Calculated properties

| Crystal | Space group | System | experiment | Theory | Remark | Result |
|---|---|---|---|---|---|---|
| Nb3AlC2 | #194 | -0.5% uniaxial strain parallel to [0001] | - | DFT (PBEsol) | - | cell parameter a 3.102 angstrom; unit-cell edge length c 18.96 angstrom; volumetric mass density 6.932 g/cm^3; average nearest-neighbor distance ⟨d_NN⟩ 2.286 angstrom; minimum first-shell distance around C 2.161 angstrom; distance from carbon to the furthest atom in its first coordination sphere 2.220 angstrom |
| ZnAl2 | #164 | - | - | DFT (LDA) | without LO-TO splitting | highest-frequency Γ mode without LO–TO splitting 276 cm^-1 |
| rock salt GeTe | - | - | GeTe (R3m): shear modulus 23.4 GPa (ultrasonic pulse-echo time of flight), Young's modulus 50.9 GPa (resonant ultrasound spectroscopy at room temperature) | DFT (r2SCAN) | - | G_VRH 45.84 GPa; Hill Young's modulus E_H 106.6 GPa; elastic tensor component C11 161.4 GPa; elastic tensor component C12 -1.75 GPa; elastic tensor component C44 30.53 GPa |
| Li2V3InO8 | C2/m | - | - | PBE+U | - | net magnetic moment μ 0.3 Bohr magnetons per atom |
| ZnCdO2 | #123 | biaxially strained by +1.2% in the (100) plane | - | DFT (PBEsol) | - | density of states within about 0.2 eV of the Fermi energy 0.120 states/eV per atom; E_strain 2.357 meV atom⁻¹; mean in-plane stress σ_∥ (positive = tensile) 2.710 GPa |
| WCoSi | #62 | - | - | DFT (PBEsol) | - | volumetric mass density 12.14 g/cm^3; average nearest-neighbor distance ⟨d_NN⟩ 2.340 angstrom; cell parameter a 6.004 angstrom; b 3.602 angstrom; unit-cell edge length c 6.850 angstrom; W-site bond length averaged over the 15 nearest neighbours 2.784 angstrom |
| Na3AsS4 | #217 | - | - | DFT (PBEsol) | - | minimum optical phonon frequency ω_min at the Γ point (imaginary modes negative) 78.49 cm^-1; ε_∞ (isotropic average) 4.820; long-wavelength index of refraction (isotropic average) 2.195; double refraction (n_e − n_o) 0.000 |
| Se | #152 | - | highest zone-centre phonon 237 cm⁻¹ (trigonal, A1 Raman) | PBE+D3(BJ)+SOC | without LO-TO splitting | highest-frequency Γ mode without LO–TO splitting 198 cm^-1 |
| RuZr2N3 | #164 | - | - | LAK | - | E_form -1.2 eV/atom |
| BaSrO2 | #123 | - | - | DFT (PBEsol) | - | cell parameter a 3.790 angstrom; unit-cell edge length c 5.354 angstrom; volumetric mass density 5.548 g/cm^3; average nearest-neighbor distance ⟨d_NN⟩ 2.677 angstrom; minimum first-shell distance around Ba 2.677 angstrom; distance from barium to the furthest atom in its first coordination sphere 2.680 angstrom |
| Ni2P | P-62m | -3.6% uniaxial strain along [0001], other dimensions held | - | DFT (PBE) | - | average nearest-neighbor distance ⟨d_NN⟩ 2.251 angstrom; minimum first-shell distance around Ni 2.200 angstrom; distance from nickel to the furthest atom in its first coordination sphere 2.622 angstrom |
| Bi2O3 | #164 | at p = 1.5 GPa | Bi2O3 (β, tetragonal, P-421c) at ambient pressure: band gap 2.58 eV | GLLB-SC | - | theoretical minimum vertical band gap 2.947 eV |
| PdAu5Sn2 | #25 | - | - | PET-OMat-S (machine-learned potential) | - | volume 19 A^3/atom |
| anti-Ruddlesden-Popper Ca4Sb2O | I4/mmm | -3% biaxial strain in the (001) plane, other dimensions held | - | DFT (r2SCAN) | - | E_strain 22.53 meV atom⁻¹; mean in-plane stress σ_∥ (positive = tensile) -4.918 GPa |
| LiCo3C | #221 | ferromagnetic | - | DFT (LDA) | - | density of states within about 0.2 eV of the Fermi energy 1.087 states/eV per atom; DOS spin polarization near E_F -76.35 %; maximum spin magnetic moment on a single atom 0.689 μB |
| HfZrTiN3 | #156 | biaxially strained by -3% in the (0001) plane | - | DFT (PBEsol) | - | cell parameter a 3.042 angstrom; unit-cell edge length c 7.837 angstrom; volumetric mass density 9.508 g/cm^3; average nearest-neighbor distance ⟨d_NN⟩ 2.163 angstrom; minimum first-shell distance around Ti 2.105 angstrom; distance from titanium to the furthest atom in its first coordination sphere 2.144 angstrom |
| rhombohedral V2O3 | - | - | ordered moment 1.2 μB (for V) | DFT (LDA) | - | maximum spin magnetic moment on a single atom 0.981 μB |
| InS | - | 2D form | - | DFT (PBEsol) | - | minimum optical phonon frequency ω_min at the Γ point (imaginary modes negative) 39.00 cm^-1 |
| Li2TaNbO6 | R3 | +2% uniaxial strain along [0001], other dimensions held | - | DFT (PBEsol) | - | average nearest-neighbor distance ⟨d_NN⟩ 1.935 angstrom; minimum first-shell distance around Nb 1.897 angstrom; distance from niobium to the furthest atom in its first coordination sphere 2.107 angstrom |
| V2AuAl4 | #63 | - | - | DFT (PBE) | - | volume 15 A^3/atom |
| BaCaH4 | #31 | - | - | DFT (PBEsol) | - | volume 14 A^3/atom |
| VGe2Sb | #156 | - | - | rev-vdW-DF2 | - | density of states within about 0.4 eV of the Fermi energy 0.718 states/eV per atom |
| Ge7C | #31 | - | - | PET-OMAD-S (machine-learned potential) | - | K_0 78 GPa |
| SiGe5N8 | Pm | - | - | DFT (PBE) | - | theoretical bandgap energy 2.3 eV |
| anatase-type SnO2 | I41/amd | - | SnO2 (P42/mnm): electron mass 0.3 m_e (density-of-states) | DFT (PBEsol) | - | electron effective mass 0.21 m_e |
| TiZn2 | #227 | - | TiZn2 (P63/mmc): volume 15.19 Å³/atom (diffraction) | DFT (PBEsol) | - | volume 14 A^3/atom |
| Ge3Si5C4 | #6 | - | - | DFT (LDA) | - | density of states within about 0.4 eV of the Fermi energy 0.172 states/eV per atom |
| Cs6OCl4 | #167 | - | - | DFT (PBEsol) | - | electron effective mass 0.39 m_e |
| HfTi2SiO8 | #10 | - | - | optB88-vdW | - | theoretical bandgap energy 1.7 eV |
| MgCdZnO3 | P3m1 | +1% biaxial strain in the (0001) plane | - | DFT (r2SCAN) | - | E_strain 1.221 meV atom⁻¹; mean in-plane stress σ_∥ (positive = tensile) 1.448 GPa |
| chalcopyrite CuAlS2 | #122 | +1% uniaxial strain parallel to [100] | unstrained CuAlS2 (I-42d): band gap 3.5 eV (optical absorption and thermoreflectance) | DFT (PBE) | - | theoretical minimum vertical band gap 1.659 eV |
| BaPbZr2O6 | I-42m | - | - | revTPSS | doubtful | electron effective mass 0.46 m_e |